First-principles data

Task: estimate the PBEsol result for a (010) slab of ordered TiSi0.5Ge0.5 [P-6m2] (t_film = 7.0 Å).
Answer: work function 3.46 eV

Task: estimate the LDA result for a (11-20) slab of ordered PbTe0.5S0.5 [R-3m] (t_film = 10.9 Å).
Answer: electron affinity 4.56 eV

Task: estimate the rev-vdW-DF2 result for a neutral germanium-site vacancy in Sc2Ge2Te5 [P-3m1] (supercell size: 36 atoms, reference: pure elements) (remark: doubtful).
Answer: formation energy E_f 0.32 eV

Task: estimate the MACE-MPA-0 (machine-learned potential) result for a (11-20) slab of ordered Sc0.5Ga0.5N [R-3m] (t_film = 4.7 Å).
Answer: specific surface energy 2.02 J m⁻²

Task: estimate the PBE result for CuAlHfTiO6 [R3].
Answer: Hill shear modulus 63.02 GPa, isotropic Young's modulus in the Voigt–Reuss–Hill (VRH) scheme 168.3 GPa, c11 305.7 GPa, c12 176.9 GPa, c13 91.83 GPa and c33 238.0 GPa

Q: What does LDA give for zinc at the aluminum position in TiWAlC [P-3m1] (x_Zn = 25%)?
A: The cell length a is 2.984 Å, the lattice constant c is 13.39 Å, the average of the 12 shortest interatomic distances from the doping site is 2.871 Å and the change in average atomic volume is -0.361 %.

Task: estimate the PBE result for Ni [Fm-3m].
Answer: density of electronic states g(E) within roughly 0.2 eV on either side of the Fermi level 1.548 states/eV per atom, mean Fermi velocity ⟨v_F⟩ 3.026 10⁵ m/s, spin polarisation in the vicinity of the Fermi level -78.79 % and highest spin magnetic moment among all atomic sites 0.616 μB
As measured, it has an ordered moment of 0.6 μB (for Ni, reduced to saturation at 0 K).

Task: estimate the HSEsol result for alpha-GeTe.
Answer: calculated band gap E_g 0.83 eV
Experimentally, it has an optical gap of 0.5 eV.

Task: estimate the PET-MAD-S 1.6 (machine-learned potential) result for tungsten on a lattice site in bcc Mo (on 1 of 32 sublattice sites).
Answer: substitution energy E_sub 0.00 eV

Q: What does PBE give for a (110) slab of ZB InP (t_film = 10.5 Å)?
A: The calculated band gap E_g is 1.05 eV.
In the lab, bulk InP (F-43m) shows a band gap of 1.42 eV (Varshni fit to 0 K).

Task: estimate the PBEsol result for a (11-20) slab of LaAgZnAs2 [P3m1] (t_film = 8.6 Å).
Answer: specific surface energy 0.78 J m⁻²

Q: What does Stillinger-Weber (force field) give for Cd2Zn2TeSe3 [R3m]?
A: The volume per atom is 26.4 Å^3/atom.